Calculations on W5CrP2 (space group No. 115) with r2SCAN meta-GGA yield a volume per atom of 14 Å³/atom. With r2SCAN+rVV10, we obtain for K2W3Mo3Se6 (space group No. 174) a volume per atom of 23 Å³/atom. Calculations on GdS2 (space group P21/c) with r2SCAN meta-GGA yield a volume per atom of 21 Å³/atom. With r2SCAN+U, we obtain for Na4FeO2F3 (space group No. 166) a volume per atom of 11 Å³/atom. With r2SCAN meta-GGA, we obtain for Li2GeO3 (space group Imm2) a volume per atom of 10 Å³/atom. Experimentally, Li2GeO3 (Cmc21) has a volume of 10.66 Å³/atom (diffraction). Calculations on CeNiC2 (space group Cc) with r2SCAN meta-GGA yield a volume per atom of 13 Å³/atom. With r2SCAN meta-GGA, we obtain for Rb3Pt2Au5 (space group No. 65) a volume per atom of 26 Å³/atom. Calculations on Rb2PtP2 (space group No. 63) with GGA-PBE yield a volume per atom of 31 Å³/atom.